{"compound": "ordered Zr0.25Ti0.75Si", "space_group": "No. 6", "method": "rMS-RPBEl", "average volume per atom [Å^3/atom]": 16}
{"compound": "Au2Cu3In", "space_group": "P-62m", "method": "PET-MAD-S 1.6 (machine-learned potential)", "average volume per atom [Å^3/atom]": 15}
{"compound": "FrLuSe2", "space_group": "No. 166", "system": "(10-10)-plane biaxial strain: +1.6%", "method": "PET-MAD-S 1.6 (machine-learned potential)", "average volume per atom [Å^3/atom]": 33}
{"compound": "MgCd4S2Se3", "space_group": "No. 160", "method": "BLYP", "average volume per atom [Å^3/atom]": 29}
{"compound": "CsTlIn2I4", "space_group": "No. 10", "system": "-1% strain applied along the [010] axis", "method": "GGA-PBEsol", "average volume per atom [Å^3/atom]": 44}
{"compound": "WB2", "space_group": "Pmmn", "method": "GGA-PBEsol", "average volume per atom [Å^3/atom]": 9, "expt.": "WB2 (P6/mmm): volume = 8.03 Å³/atom (diffraction)"}
{"compound": "SnZnTe2", "space_group": "No. 156", "method": "r²SCAN+rVV10", "average volume per atom [Å^3/atom]": 33}
{"compound": "LaPdGe2Si", "space_group": "No. 107", "system": "(100)-plane biaxial strain: -1%", "method": "HSE06 hybrid DFT", "average volume per atom [Å^3/atom]": 19}
{"compound": "chalcopyrite magnesium silicon phosphide", "system": "at 1 GPa", "method": "PBEsol+D3(BJ)", "average volume per atom [Å^3/atom]": 20, "expt.": "MgSiP2 (I-42d) at ambient pressure: volume = 20.65 Å³/atom (diffraction)"}
{"compound": "ordered PbS0.4Se0.6", "space_group": "No. 139", "method": "AM05", "average volume per atom [Å^3/atom]": 27}
{"compound": "Zr2Fe2Al", "space_group": "No. 71", "system": "+3% strain applied along the [100] axis", "method": "r2SCAN meta-GGA", "average volume per atom [Å^3/atom]": 16}
{"compound": "Al2Si2AsP", "space_group": "No. 8", "method": "PET-OMAD-S (machine-learned potential)", "average volume per atom [Å^3/atom]": 21}
{"compound": "Ta2VCo3", "space_group": "No. 166", "method": "r2SCAN meta-GGA", "average volume per atom [Å^3/atom]": 13}
{"compound": "MgCaAuAg", "space_group": "No. 216", "method": "HISS", "average volume per atom [Å^3/atom]": 22}
{"compound": "Sc2AsSe", "space_group": "No. 59", "method": "r2SCAN meta-GGA", "average volume per atom [Å^3/atom]": 21}
{"compound": "Pt3Ga", "space_group": "No. 166", "method": "PET-OMat-S (machine-learned potential)", "average volume per atom [Å^3/atom]": 15, "expt.": "Pt3Ga (P4/mbm): volume = 14.76 Å³/atom (diffraction)"}
{"compound": "ordered Ta0.5Nb0.5Pd", "space_group": "No. 123", "method": "PET-OMat-S (machine-learned potential)", "average volume per atom [Å^3/atom]": 16}
{"compound": "Y6WO12", "space_group": "R-3", "system": "-1.2% uniaxial strain along [0001]", "method": "PET-MAD-S 1.6 (machine-learned potential)", "average volume per atom [Å^3/atom]": 13, "expt.": "unstrained Y6WO12 (R-3): volume = 13.45 Å³/atom (diffraction)"}
{"compound": "TaPt", "space_group": "P4/nmm", "method": "HSE06 hybrid DFT", "average volume per atom [Å^3/atom]": 17}
{"compound": "ordered Sc0.625Ga0.375N", "space_group": "No. 166", "method": "PET-MAD-S 1.6 (machine-learned potential)", "average volume per atom [Å^3/atom]": 11}
{"compound": "Rb2LaScS4", "space_group": "P2/m", "method": "GGA-PBEsol", "average volume per atom [Å^3/atom]": 27}
{"compound": "MoCu2Ni", "space_group": "No. 123", "method": "HSE12s", "remark": "doubtful: a missing or small moment may come from starting with too little spin, or none", "average volume per atom [Å^3/atom]": 13}
{"compound": "ordered In0.8Al0.2As", "space_group": "No. 119", "method": "PET-OMat-S (machine-learned potential)", "average volume per atom [Å^3/atom]": 28}
{"compound": "FePt2Ni", "space_group": "No. 123", "system": "(001)-plane biaxial strain: -0.5%", "method": "HSE03", "average volume per atom [Å^3/atom]": 14}